DFT results

Crystal  Symmetry  Theory  Remark  Formation energy [eV/atom]  experimental value
YSc3AlN5 (yttrium scandium aluminum nitride)  Imm2  PBEsol  -  -1.77  -
CrCu2GeSe4  Pmn21  GAM  doubtful: it includes the strain energy of another functional's geometry  -0.13  -
SnGaH5  Immm  SevenNet-l3i5 (machine-learned potential)  -  0.30  -
Sc6N (scandium nitride)  P-31m  MACE-MPA-0 (machine-learned potential)  -  -0.50  -
La2C2P4ClF  Pm  r²SCAN  -  -0.98  -
Pb2ZrTaO6 (lead zirconium tantalum oxide)  Fm-3m  r²SCAN  -  -2.45  -
Be2Hg2SeTe3  P3m1  r²SCAN  -  -0.26  -
intermetallic BaNi3  R-3m  PBEsol  -  -0.01  -
BaSi2 (barium silicide)  P6/mmm  rev-vdW-DF2  -  -0.37  BaSi2 (Pnma): formation enthalpy -140 kJ/mol, or -0.484 eV/atom (powder, Knudsen effusion vapour pressures)
CaIn2As  P4/mmm  PBEsol  -  -0.46  -
Na2PdBr6  R-3  HSE06+D3(BJ)  -  -1.12  -
In2AuAg3MgCa  R-3m  rMS-RPBEl  doubtful: it includes the strain energy of another functional's geometry  -0.30  -
HfTaGe (hafnium tantalum germanide)  I4/mmm  PET-OMat-S (machine-learned potential)  -  -0.57  -
Bi3Se4 (bismuth selenide)  R-3m  r2SCAN+rVV10  -  -0.34  formation enthalpy -204.5 kJ/mol (powder, 298 K, EMF of concentration cells)
BiLa4As2Te  P2/m  r²SCAN  -  -1.75  -
Zr3SeTe5  P3m1  HSE06+D3(BJ)  doubtful: it includes the strain energy of another functional's geometry  -1.12  -
SrLaAu4Sn4  P4mm  PET-OMat-S (machine-learned potential)  -  -0.61  -
KMg2F5 (potassium magnesium fluoride)  Immm  r²SCAN  -  -3.58  -
Zr2TaC2 (zirconium tantalum carbide)  C2/c  AM05  doubtful: it includes the strain energy of another functional's geometry  -0.75  -
intermetallic Fe7Ru  Fm-3m  PBEsol  -  0.09  -
Ni2SSe  P-4m2  PBEsol  -  -0.27  -
intermetallic NdRh2Cd  Pmma  MACE-MPA-0 (machine-learned potential)  -  -0.45  -
intermetallic TiMnCo2  P4/mmm  r²SCAN  doubtful  -0.40  -
SrSn2Se3 (strontium tin selenide)  Immm  r²SCAN  -  -1.04  -
CuNbO3 (copper niobium oxide)  R-3  r²SCAN  doubtful: it includes the strain energy of another functional's geometry  -2.12  -
intermetallic Ti5Co4Ag  P4/mmm  r²SCAN  doubtful: it includes the strain energy of another functional's geometry  -0.30  -
Mg2LaWO6 (magnesium lanthanum tungsten oxide)  R3  mBEEF  doubtful: it includes the strain energy of another functional's geometry  -2.84  -
SnTiO3  Amm2  r²SCAN  -  -2.48  -
PtCu6In  P-6m2  HSE06  doubtful: it includes the strain energy of another functional's geometry  -0.11  -
Mo3ReS7Se  P3m1  rVV10  -  -0.76  -
khatyrkite (CuAl2)  -  r2SCAN-L  -  -0.13  formation enthalpy -0.139 eV/atom (θ)
intermetallic MgTaPtAu  P4mm  HSE06  doubtful: it includes the strain energy of another functional's geometry  -0.54  -